{"compound": "Li2CdGeBr6", "space_group": "R3", "method": "DFT-LDA", "mean electronic dielectric constant ε∞": 4.940, "n_avg (long-wavelength limit, mean over directions)": 2.223, "birefringence (ne − no)": 0.023}
{"compound": "Cu2SiS3", "space_group": "Cmc2_1", "method": "B3LYP", "calculated min. direct gap [eV]": 2.936, "expt.": "Cu2SiS3 (Cc): band gap = 2.56 eV (powder)"}
{"compound": "AcAgOSe", "space_group": "P4/nmm", "method": "MS2", "mean atomic volume [Å^3/atom]": 20.7}
{"compound": "fcc gold", "method": "r2SCAN meta-GGA", "resistivity ρ at 300 K [μΩ cm]": 2.9, "expt.": "resistivity = 2.3 μΩ cm (298 K)"}